First-principles data

Formula & Symmetry & System & Theory & Remark & Result & lab value \\
\hline
InRh2Fe & P4/mmm & - & SCAN+rVV10 & doubtful: it includes the strain energy of another functional's geometry & formation energy -0.4 eV per atom & - \\
SnIrMnHf & F-43m & - & SCAN & - & calculated smallest direct gap 0.983 eV & - \\
PbSnMo6 & Pm-3 & +0.75% biaxial strain in the (001) plane & r2SCAN & - & density of states within about 0.2 eV of the Fermi level 0.560 states/eV per atom; energy relative to the unstrained cell 2.332 meV/atom; mean in-plane stress, positive in tension 3.144 GPa & - \\
Cd6PbS7 & R3m & - & PET-OMat-S (machine-learned potential) & - & formation energy -0.6 eV per atom & - \\
Ni5In3 & Cmmm & +1.6% biaxial strain in the (010) plane, other dimensions held & HSE06 & - & energy relative to the unstrained cell 6.814 meV/atom; mean in-plane stress, positive in tension 4.523 GPa & - \\
Zr4N3 & C2/m & - & r²SCAN+SOC & - & density of states within about 0.2 eV of the Fermi level 0.360 states/eV per atom & - \\
InZnPSe & R3m & - & CAM-B3LYP & - & volume 25 Å³ per atom & - \\
Bi2Ni9Mo & P4/mmm & - & r2SCAN & - & density 10.98 g/cm³; mean distance to the nearest neighbour 2.549 Å; lattice constant a 3.678 Å; lattice constant c 11.65 Å; mean distance from the Bi site to its 12 nearest neighbours 2.723 Å & - \\
SnPb4Se3Te2 & I4mm & -2% biaxial strain in the (001) plane & GFN1-xTB (tight binding) & - & volume 26 Å³ per atom & - \\
PtPd4Te & C2/m & - & AM05 & - & density of states within about 0.2 eV of the Fermi level 0.841 states/eV per atom & - \\
Nb7Ru & Im-3m & - & HSE06 & - & lowest optical phonon at the zone centre (negative if imaginary) 98.95 cm⁻¹ & - \\
tetragonal WO3 & P4/ncc & +3.6% uniaxial strain along [100], other dimensions held & r²SCAN-L & - & energy relative to the unstrained cell 7.327 meV/atom; uniaxial stress, positive in tension 5.204 GPa & - \\
RhCo & Pnma & - & MACE-MPA-0 (machine-learned potential) & - & formation energy 0.0 eV per atom & - \\
Fe7CoB4 & Amm2 & - & SevenNet-0 (machine-learned potential) & - & volume 9 Å³ per atom & - \\
In3KP2Te2 & P-4m2 & - & PBEsol & - & density 4.434 g/cm³; mean distance to the nearest neighbour 2.713 Å; lattice constant a 4.291 Å; lattice constant c 14.25 Å; mean distance from the K site to its 4 nearest neighbours 3.342 Å & - \\
Pb2CGe & R3m & +1.5% uniaxial strain along [0001], other dimensions held & PBEsol & - & density of states within about 0.2 eV of the Fermi level 0.278 states/eV per atom; mean Fermi velocity 5.638 10⁵ m/s; energy relative to the unstrained cell 1.567 meV/atom; uniaxial stress, positive in tension 1.361 GPa & - \\
InIr7 & Fm-3m & - & rMS-RPBEl & - & formation energy 0.1 eV per atom & - \\
C4H16Cl6N2Pt & Immm & -2.4% uniaxial strain along [100], other dimensions held & B3LYP & - & calculated smallest direct gap 3.882 eV & - \\
InTi8C4 & I4/m & - & PBEsol & - & formation energy -0.7 eV per atom & - \\
AlB3NP3 & Pm & - & MACE-MPA-0 (machine-learned potential) & - & elastic Debye temperature 696.5 K & - \\
AlCr3 & Pm-3n & - & BEEF-vdW & - & formation energy -0.1 eV per atom & - \\
In3MgBa & I-4m2 & +1.5% uniaxial strain along [100] & SCAN & - & density of states within about 0.2 eV of the Fermi level 0.325 states/eV per atom & - \\
GaFeO3 & P6_3/mmc & spins up-up-down-down & LDA & - & largest spin moment on one atom 4.010 μB; energy relative to the parallel start -3.875 meV per Fe atom & GaFeO3 (Pna21): ordered moment 4.5 μB (for Fe, Fe2 site) \\
Ba2PBr & R-3m & - & EV93 & - & calculated smallest direct gap 1.739 eV & - \\